Computed values

According to r2SCAN, NaNiMn2O6 (Cmcm) has a density of 4.02 g/cm³ and a cohesive energy of 4.74 eV/atom.
At the r2SCAN+U level, orthorhombic Mn2FeCl6 (P21212) shows a largest atomic moment of 4.49 μB, a magnetisation of 0.00 T and a lead of parallel spins over the best other order of -25 meV per magnetic atom.
According to r2SCAN, Rh6Al5Si2 (R-3m) has an energy of formation of -0.98 eV per atom.
According to r2SCAN, orthorhombic YPt2Ga (Cmcm) has a density of 12.65 g/cm³, a cohesive energy of 5.71 eV/atom and a states at Fermi level of 0.434 per eV per atom.
At the PBE level, orthorhombic ScCrC2 (Pmmn) shows a largest atomic moment of 0.63 μB, a magnetisation of 0.18 T, a size of the spin polarisation at Fermi level of 11 % and a lead of parallel spins over the best other order of 4 meV per magnetic atom.
At the PBE level, vacancy-ordered double perovskite cesium hexachloroplumbate(IV) shows a volume of 35.5 Å³ per atom. Measurements on it find a volume of 31.57 Å³/atom (diffraction).
According to r2SCAN+rVV10, tetragonal P (phosphorus) (I4/mmm) has a net moment of 0.00 μB per atom.
According to r2SCAN, orthorhombic Y3Ru2Si3 (Cmcm) has a density of 5.95 g/cm³, an energy above competing phases of -7 meV/atom, a cohesive energy of 5.78 eV/atom and a states at Fermi level of 0.38 per eV per atom.
According to HSE06, orthorhombic SrYAuTe3 (Cmcm) has a computed band gap of 1.24 eV.
According to r2SCAN, tetragonal K4NiGe4 (I-4) has a density of 2.73 g/cm³, an energy above competing phases of 101 meV/atom and a cohesive energy of 2.79 eV/atom.
According to r2SCAN+rVV10, tetragonal LiMn2AsTe (P4/nmm) has a computed least direct gap of 1.47 eV.
According to r2SCAN, NiPtO2 (R-3m) has a net moment of 0.26 μB per atom.
At the r2SCAN level, Na2CdSe2 (Ibam) shows a density of 4.00 g/cm³, an energy above competing phases of 35 meV/atom and a cohesive energy of 2.71 eV/atom.
According to r2SCAN, LiTaWO6 (R3) has a density of 6.84 g/cm³, an energy above competing phases of 101 meV/atom and a cohesive energy of 6.41 eV/atom.
At the r2SCAN+rVV10 level, orthorhombic Tl2VOF5 (Imm2) shows a volume of 20.8 Å³ per atom.
According to r2SCAN+U with independent particles and HSE06's gap, at 589 nm, orthorhombic LuFeO3 (Pnma) (gap: HSE06, wavelength: 589, thickness: 500) has a refractive index at 589 nm, if that lies below the direct gap of 2.28 and a birefringence at 589 nm, if that lies below the direct gap of 0.062.
At the r2SCAN level, monoclinic Y2Co2H7 (C2/m) shows a density of 5.25 g/cm³, a cohesive energy of 3.64 eV/atom and a states at Fermi level of 0.071 per eV per atom.
At the PBE level, CaMn2Si2 (I4/mmm) shows an energy of formation of -0.40 eV per atom.
According to HSE06+D3, hexagonal NaNbSe2 (P63/mmc) has a computed least direct gap of 1.74 eV, a density of 6.02 g/cm³ and an energy above competing phases of 15 meV/atom.
According to r2SCAN, ScTiSi2 (P21/m) has an energy of formation of -0.78 eV per atom.
At the PBEsol, quasi-harmonic to first order level, cubic RbNaSiF6 (F-43m) shows a mean linear thermal expansion at 300 K by PBEsol of 33.5 10⁻⁶/K and a mean Grüneisen parameter at 300 K by PBEsol of 1.40.
At the r2SCAN+rVV10 level, monoclinic Tl2CN2 (thallium carbodiimide) (C2/m) shows an energy of formation of 0.06 eV per atom.
According to r2SCAN, orthorhombic Ba2La2Cu4O9 (Amm2) has a density of 6.59 g/cm³, an energy above competing phases of 33 meV/atom, a cohesive energy of 5.25 eV/atom and a states at Fermi level of 0.07 per eV per atom.
At the r2SCAN+rVV10 level, rhombohedral Bi2SeS2 (R-3m) shows a net moment of 0.00 μB per atom.